First-principles data

Q: What does r2SCAN give for InTbF₄ (space group P3m1)?
A: The volume is 16.9 Å³/atom.

Task: estimate the r²SCAN+rVV10 result for Th₃O₂S₃ (space group I4/mmm).
Answer: volume 20.6 Å³/atom

Task: estimate the r²SCAN+rVV10 result for Pt₃Te₂₂ (space group Cm).
Answer: volume 30.1 Å³/atom

Task: estimate the r²SCANh result for Cu₃LuO₃ (space group Im3̄).
Answer: volume 12.6 Å³/atom

Q: What does HSE06 give for Al₃Ga₅O₁₂ (space group P1)?
A: The volume is 10.0 Å³/atom.

Task: estimate the r2SCAN result for spinel zirconium(IV) nitride.
Answer: volume 13.6 Å³/atom
Experimentally, Zr3N4 (I-43d) has a volume of 10.94 Å³/atom (diffraction).

Task: estimate the r²SCAN+U result for Cr2SnO4 (space group R-3m).
Answer: volume 15.0 Å³/atom

Task: estimate the rev-vdW-DF2 result for BiCdSc (space group P4/nmm).
Answer: volume 25.1 Å³/atom

Task: estimate the r2SCAN result for SnInS₂ (space group P4/mmm).
Answer: volume 23.5 Å³/atom

Task: estimate the r2SCAN result for IrTl₂LiO₆ (space group P2₁/c).
Answer: volume 11.9 Å³/atom

Q: What does r²SCAN+rVV10 give for Mo₃As₂Te₂ (space group R3m)?
A: The volume is 20.1 Å³/atom.

Q: What does r2SCAN give for barium metatantalate (space group Fm3̄m)?
A: The volume is 14.1 Å³/atom.

Task: estimate the r2SCAN result for Al₄BeB₇ (space group P6̄m2).
Answer: volume 8.7 Å³/atom

Q: What does r2SCAN give for Al₂BeSiN₄ (space group Pc)?
A: The volume is 9.3 Å³/atom.

Task: estimate the r2SCAN result for B2 ruthenium monosilicide.
Answer: volume 12.4 Å³/atom

Q: What does r2SCAN give for Ra₃AcB₃O₉ (space group R3̄)?
A: The volume is 16.3 Å³/atom.

Q: What does r2SCAN give for Al₇Ga₂Ir₃Os₂ (space group P4̄n2)?
A: The volume is 14.6 Å³/atom.

Q: What does r2SCAN give for Ga₃Y₅ (space group I4/mcm)?
A: The volume is 25.9 Å³/atom.
In the lab, Ga3Y5 (P4/ncc) shows a volume of 25.85 Å³/atom (diffraction).

Task: estimate the HSE06 result for Cs4Zn2PbSn (space group Pmmn).
Answer: volume 45.7 Å³/atom

Task: estimate the r2SCAN result for BAsO3 (space group P213).
Answer: volume 22.4 Å³/atom

Q: What does r²SCAN+rVV10 give for Tc₂Mo₄SnSe₈ (space group P1̄)?
A: The volume is 20.6 Å³/atom.

Task: estimate the r²SCAN+rVV10 result for Bi₃Ba₄F₄ (space group I4/mmm).
Answer: volume 29.0 Å³/atom

Task: estimate the r2SCAN result for TaAu₂CuTe₄ (space group P4̄2c).
Answer: volume 29.4 Å³/atom

Q: What does r²SCAN+rVV10 give for InAlP2 (space group P-42c)?
A: The volume is 22.8 Å³/atom.